{"formula": "orthorhombic ordered Mg₀.₄Zn₀.₆Se₀.₈Te₀.₂", "sg": "Imm2, no. 44", "xc": "SevenNet-0 (machine-learned potential)", "arithmetic mean of the Voigt and Reuss shear moduli [GPa]": 17.11, "VRH-averaged elastic modulus E [GPa]": 45.93, "Hill-averaged Poisson ratio": 0.342, "v_L (polycrystal) [km s⁻¹]": 4.037, "v_t (polycrystal) [km s⁻¹]": 1.979, "Debye temperature Θ_D from the average sound velocity [K]": 222.9}
{"formula": "YSc2AlO6", "sg": "R3", "xc": "DFT (PBEsol)", "remark": "doubtful", "conduction-band effective mass [m_e]": 1.97}
{"formula": "orthorhombic intermetallic CuPtSn₈", "sg": "C222, no. 21", "xc": "rSCAN", "calculated E_g [eV]": 0.00}
{"formula": "MgInAlO4", "sg": "R3m", "xc": "r2SCAN meta-GGA", "hole effective mass (harmonic mean over directions) [m_e]": 2.554}
{"formula": "cubic ordered Zr₀.₅Ti₀.₅Cl₃", "sg": "Fm3̄m, no. 225", "xc": "r2SCAN meta-GGA", "remark": "not the ground state", "net magnetic moment μ [μB per atom]": 0.25}
{"formula": "cubic intermetallic MnTl₁₂", "sg": "Im3̄, no. 204", "xc": "MGGAC", "density of electronic states g(E) within roughly 0.4 eV on either side of the Fermi level [states/eV per atom]": 0.485, "spin polarization near the Fermi level [%]": -10.71, "maximum spin magnetic moment on a single atom [μB]": 4.315}
{"formula": "hexagonal Al₄SiC₄", "case": "+0.75% equibiaxial strain in (0001)", "xc": "HSE06 hybrid DFT", "calculated direct gap E_g,dir [eV]": 2.655, "E(ε) − E(0) [meV atom⁻¹]": 1.896, "half-trace of the in-plane stress tensor (compression negative) [GPa]": 3.579, "experimental value": "unstrained Al4SiC4 (hexagonal wurtzite-type Al4SiC4, P63mc): smallest direct gap 3.2 eV (phase modulated spectroscopic ellipsometry)"}
{"formula": "rhombohedral indium aluminum oxide InAlO₃", "sg": "R3m, no. 160", "case": "+1% uniaxial deformation along [112̄0]", "xc": "HSE06 hybrid DFT", "calculated direct gap E_g,dir [eV]": 4.122}